| formula | space group | case | method | remark | result | measured |
|---|---|---|---|---|---|---|
| rhombohedral CdO$_{3}$Sn | No. 167 | +2% equibiaxial strain in (0001) | DFT-r2SCAN | - | median energy of the optical transitions 8.149 eV; mean in-plane stress, positive in tension 7.084 GPa | - |
| monoclinic AgS$_{2}$Sb | No. 15 | -2.4% equibiaxial strain in (100) | DFT-r2SCAN | doubtful | hole mass (harmonic mean over directions) 1.149 m_e | - |
| tetragonal LaPb$_{2}$Pt | No. 129 | - | DFT-PBEsol | - | density 11.85 g/cm³; mean distance to the nearest neighbour 2.874 Å; lattice constant a 4.504 Å; lattice constant c 10.34 Å; mean distance from the Pb site to its first shell of neighbours 2.990 Å | - |
| monoclinic C$_{3}$H$_{3}$ClN$_{2}$O$_{3}$ | No. 11 | - | HSE06+D3 | - | density 1.781 g/cm³; mean distance to the nearest neighbour 1.256 Å; lattice constant a 6.739 Å; lattice constant b 6.250 Å; lattice constant c 6.935 Å; β of the conventional cell 106.0 ° | - |
| trigonal C$_{2}$SiV | No. 156 | +1% [11$\bar{2}$0] uniaxial strain, lateral dimensions fixed | DFT-HSE06 | - | calculated band gap 0.0 eV | - |
| orthorhombic NiRu$_{5}$W$_{2}$ | No. 38 | - | DFT-PBEsol | - | density of states within about 0.2 eV of the Fermi level 0.673 states/eV per atom; shear modulus (Hill average) 173.9 GPa; Young's modulus (Hill average) 443.7 GPa; Poisson's ratio (Hill average) 0.276; longitudinal speed of sound in a polycrystal 6.267 km/s; transverse speed of sound in a polycrystal 3.485 km/s | - |
| tetragonal Li$_{4}$Sc$_{3}$ | No. 139 | - | DFT-PBEsol | - | density of states within about 0.2 eV of the Fermi level 1.145 states/eV per atom; shear modulus (Hill average) 17.89 GPa; Young's modulus (Hill average) 44.63 GPa; elastic constant C11 49.79 GPa; elastic constant C12 22.39 GPa; elastic constant C13 21.33 GPa | - |
| monoclinic C$_{2}$CuN$_{2}$Se$_{2}$ | No. 12 | under 1 GPa | PBEsol+DMFT | - | largest lasting moment of a d shell in the paramagnet 0.046 μB; largest instantaneous moment of a d shell 0.420 μB; mass enhancement of the quasiparticles 1.017 | - |
| rock-salt ZnO | Fm-3m | - | DFT-r2SCAN | - | volume 10 Å³/atom | ZnO (P63mc): volume 11.80 Å³/atom (diffraction) |
| orthorhombic BiPd$_{2}$ | No. 36 | - | DFT-r2SCAN | - | bulk modulus 116 GPa | - |
| monoclinic O$_{16}$SeSr$_{2}$TeV$_{4}$ | No. 12 | - | DFT-r2SCAN | - | shortest distance from O to its first shell of neighbours 1.646 Å; longest distance from O to its first shell of neighbours 1.764 Å | - |
| monoclinic Ge$_{5}$Nb$_{2}$SiV | No. 5 | - | DFT-r2SCAN | - | elastic Debye temperature 526.7 K | - |
| tetragonal In$_{2}$NSr$_{4}$ | No. 141 | - | DFT-PBEsol | - | formation energy -0.6 eV/atom | - |
| Ga6TeSSe | Cm | - | PET-OMat-S (machine-learned potential) | without LO-TO splitting | highest zone-center phonon 154 cm-1 | - |
| rhombohedral AsGa$_{2}$O$_{7}$PZn | No. 146 | - | DFT-HSE06 | - | volume 14 Å³/atom | - |
| orthorhombic K$_{3}$O$_{4}$Sb | No. 44 | - | DFT-r2SCAN | - | calculated band gap 2.9 eV | - |